{"compound": "GeSbS3", "space_group": "R3m, No. 160", "method": "DFT (LDA)", "formation energy per atom [eV atom⁻¹]": -0.30}
{"compound": "TaVPt2Al2", "space_group": "P-4m2, No. 115", "method": "optB88-vdW", "ΔE_mix vs. F-43m TaPtAl and F-43m VPtAl [meV atom⁻¹]": 13.39, "maximum phonon frequency at Γ (simulation cell) [1/cm]": 333.0}
{"compound": "HfZrCo4", "space_group": "F-43m, No. 216", "method": "DFT-r2SCAN", "ρ [g cm⁻³]": 10.59, "avg. NN distance rNN [Å]": 2.544, "cell length a [Å]": 6.820, "mean bond length between the Co site and its 6 nearest neighbours [Å]": 2.411}
{"compound": "In2B2P3Sb", "space_group": "R3m, No. 160", "method": "DFT-PBEsol", "remark": "without LO-TO splitting", "highest Γ-point phonon frequency [1/cm]": 731}
{"compound": "SrGdAu2Ga2", "space_group": "P-3m1", "method": "MACE-MPA-0 (machine-learned potential)", "incompressibility [GPa]": 53}
{"compound": "ZrTi3N2", "space_group": "Amm2, No. 38", "method": "HISS", "cell volume per atom [Å^3/atom]": 12.9}
{"compound": "Be2CdZn3Te6", "space_group": "P3m1, No. 156", "system": "sheared by +3% between the [1-100] and [11-20] axes", "method": "DFT-r2SCAN", "calculated Eg [eV]": 1.73}
{"compound": "MgCd3SeSTe2", "space_group": "Pm, No. 6", "method": "HSE12", "incompressibility [GPa]": 47}
{"compound": "Ba3Y", "space_group": "P-6m2", "method": "vdW-DF3-opt1", "cell volume per atom [Å^3/atom]": 46.2}
{"compound": "Pb6S2Te3Se", "space_group": "Amm2, No. 38", "method": "PET-MAD-S 1.6 (machine-learned potential)", "cell volume per atom [Å^3/atom]": 31.7}
{"compound": "Ba2ZrTiO6", "space_group": "Fm-3m, No. 225", "system": "+1.5% [111] uniaxial strain", "method": "TM", "cell volume per atom [Å^3/atom]": 13.9}
{"compound": "AgScO2", "space_group": "R-3m, No. 166", "expt.": "a = 3.211, c = 18.538 Å (3-layer polytype, powder)", "method": "DFT-PBEsol", "ρ [g cm⁻³]": 4.843, "avg. NN distance rNN [Å]": 2.006, "cell length a [Å]": 3.560, "lattice constant c [Å]": 17.32, "mean bond length between the Ag site and its 6 nearest neighbours [Å]": 2.272}
{"compound": "Hg3Te2Cl2", "space_group": "I2_13, No. 199", "method": "vdW-DF-cx", "formation energy per atom [eV atom⁻¹]": -0.57}
{"compound": "PtPdSn", "space_group": "C2/m", "method": "DFT-r2SCAN", "calculated Eg [eV]": 0.00}
{"compound": "B3N2P", "space_group": "I-4m2", "system": "+4.5% uniaxial strain along [100]", "method": "DFT-PBEsol", "energy relative to the unstrained structure [meV atom⁻¹]": 24.72, "uniaxial stress (tension positive) [GPa]": 22.49}
{"compound": "Cs2AcLaTeS3", "space_group": "Pm, No. 6", "method": "SCAN+rVV10", "formation energy per atom [eV atom⁻¹]": -2.06}